{"compound": "BaAg₂S₂", "space_group": "P-3m1, No. 164", "method": "GGA-PBEsol", "E_f [eV per atom]": -0.89}
{"compound": "MoPI", "space_group": "P6₃mc, No. 186", "system": "two-dimensional (2D) nanosheet, 1 monolayer", "method": "PET-MAD-S 1.6 (machine-learned potential)", "remark": "doubtful: it includes the strain energy of another functional's geometry", "E_f [eV per atom]": 0.01}
{"compound": "TaVP₂", "space_group": "Imm2, No. 44", "method": "PET-OMat-S (machine-learned potential)", "E_f [eV per atom]": -0.83}
{"compound": "Cd2TeS", "space_group": "Cm", "method": "GGA-PBEsol", "E_f [eV per atom]": -0.48}
{"compound": "Sr2ZrRuO6", "space_group": "I4/m", "method": "WC", "remark": "doubtful: it includes the strain energy of another functional's geometry", "E_f [eV per atom]": -2.65}
{"compound": "TaNb3C4", "space_group": "Pm-3m", "method": "LDA", "E_f [eV per atom]": -0.67}
{"compound": "spinel zinc gallate", "method": "MACE-MPA-0+D3(BJ) (machine-learned potential)", "E_f [eV per atom]": -2.00}
{"compound": "ordered CdTe₀.₇₅Se₀.₂₅", "space_group": "P-43m, No. 215", "method": "PBE+D3(BJ)", "remark": "doubtful: it includes the strain energy of another functional's geometry", "E_f [eV per atom]": -0.39}
{"compound": "Ga₃Al₃As₂P₄", "space_group": "Cm, No. 8", "method": "GGA-PBEsol", "E_f [eV per atom]": -0.44}
{"compound": "NbTi₃O₈", "space_group": "C2/m, No. 12", "method": "LAK", "remark": "doubtful: it includes the strain energy of another functional's geometry", "E_f [eV per atom]": -3.28}
{"compound": "ordered MoS₀.₇₅Se₁.₂₅", "space_group": "Pm, No. 6", "method": "rev-vdW-DF2", "E_f [eV per atom]": -0.81}
{"compound": "ordered In₀.₁₂₅Ga₀.₆₂₅Al₀.₂₅P", "space_group": "I-4, No. 82", "method": "SevenNet-l3i5 (machine-learned potential)", "E_f [eV per atom]": -0.45}
{"compound": "HfTaSSe₃", "space_group": "Cm, No. 8", "method": "PBE+D3(BJ)", "E_f [eV per atom]": -1.13}
{"compound": "In₃AlGa₂P₃As₃", "space_group": "P31m, No. 157", "method": "PET-OMat-S (machine-learned potential)", "E_f [eV per atom]": -0.27}
{"compound": "ordered Ta₀.₅Nb₀.₅Se₀.₅S₀.₅Te", "system": "two-dimensional (2D) nanosheet", "method": "PET-OMAD-S (machine-learned potential)", "E_f [eV per atom]": -0.69}
{"compound": "Cd₃Hg₃Se₂STe₃", "space_group": "Cm, No. 8", "method": "GGA-PBE", "E_f [eV per atom]": -0.39}
{"compound": "VGaO₃", "space_group": "R32, No. 155", "method": "LDA", "remark": "doubtful: it includes the strain energy of another functional's geometry", "E_f [eV per atom]": -2.40}
{"compound": "NbSSe", "space_group": "P6₃mc, No. 186", "system": "two-dimensional (2D) nanosheet, 1 monolayer", "method": "LDA", "remark": "doubtful: it includes the strain energy of another functional's geometry", "E_f [eV per atom]": -1.04}
{"compound": "Zn₃Al₂Si₃N₈", "space_group": "Pm, No. 6", "method": "SevenNet-l3i5 (machine-learned potential)", "E_f [eV per atom]": -0.86}
{"compound": "ordered Ba₀.₅Sr₀.₅FCl", "space_group": "Imma, No. 74", "method": "PET-MAD-S 1.6+D3(BJ) (machine-learned potential)", "E_f [eV per atom]": -3.70}
{"compound": "InGaAlAs₃", "space_group": "Cm, No. 8", "method": "GGA-PBE", "E_f [eV per atom]": -0.35}
{"compound": "Si₂COS", "space_group": "Cc, No. 9", "method": "LAK", "remark": "doubtful: it includes the strain energy of another functional's geometry", "E_f [eV per atom]": -0.96}
{"compound": "monoclinic hafnia", "space_group": "P2₁/c, No. 14", "method": "GGA-PBE", "E_f [eV per atom]": -3.46, "experimental value": "formation enthalpy -1145 kJ/mol (298 K, Barin thermochemical tables)"}
{"compound": "ordered Sc₀.₇₅In₀.₂₅N", "space_group": "C2/m, No. 12", "method": "PET-OMat-S (machine-learned potential)", "E_f [eV per atom]": -1.39}